crystal & space group & case & measured & theory & result \\
\hline
ThPd5Cd2 & #55 & - & - & DFT (r2SCAN) & density 11.30 g/cm³; energy above competing phases 158 meV/atom; cohesive energy 4.12 eV/atom; states at Fermi level 0.36 per eV per atom \\
In4As3Te & #121 & - & - & r2SCAN+rVV10 & net moment 0.00 μB/atom \\
KTi6Sb8 & P6/mmm & - & - & r2SCAN+rVV10 & density 5.71 g/cm³; cohesive energy 4.02 eV/atom; states at Fermi level 0.528 per eV per atom \\
Mo2Os2Ir5Pt & #12 & - & - & DFT (r2SCAN) & density 19.91 g/cm³; energy above competing phases 67 meV/atom; cohesive energy 7.10 eV/atom; states at Fermi level 0.68 per eV per atom \\
Sc4Ge3 & #220 & - & - & r2SCAN+rVV10 & mean energy of a set of vacancies 2.48 eV \\
K2ZrO2(O2) & #2 & - & - & hybrid DFT (HSE06) & calculated band gap 5.34 eV \\
Li3FeN2 & #72 & - & - & DFT (r2SCAN) & net moment 0.00 μB/atom \\
TaNiPd & #129 & - & - & OFR2 & energy of formation -0.38 eV/atom \\
Zr3Ge2 & #127 & - & - & DFT (r2SCAN) & density 7.14 g/cm³; energy above competing phases -3 meV/atom; cohesive energy 5.86 eV/atom; states at Fermi level 0.76 per eV per atom \\
CrWO6 & #2 & - & - & r2SCAN+U+rVV10 & volume 11.6 Å³/atom \\
BaGeF6 & #166 & - & - & PBE0 & calculated band gap 9.32 eV \\
(10-17)-oriented BaEuO2 surface & #166 & - & - & DFT (r2SCAN) & surface energy 0.58 J/m2 \\
ZrSn2O6 & #162 & - & - & the study of doping limits (r2SCAN, against HSE06's band edges) & n-type doping limit below the conduction-band bottom 0.66 eV; p-type doping limit above the valence-band top 1.89 eV \\
ilmenite-type MnGeO3 & R-3 & - & ordered moment 4.6 μB (for Mn, at 4.2 K, by neutron diffraction, on a powder) & r2SCAN+U+rVV10 & largest atomic moment 4.15 μB; magnetisation 0.00 T; lead of parallel spins over the best other order -42.9 meV per magnetic atom \\
RhBiSb & P21/c & (11-1) surface & - & r2SCAN+rVV10 & work function 4.24 eV \\
(001)-oriented Sr3SnS4 surface & #47 & - & - & r2SCAN+rVV10 & surface energy 0.53 J/m2 \\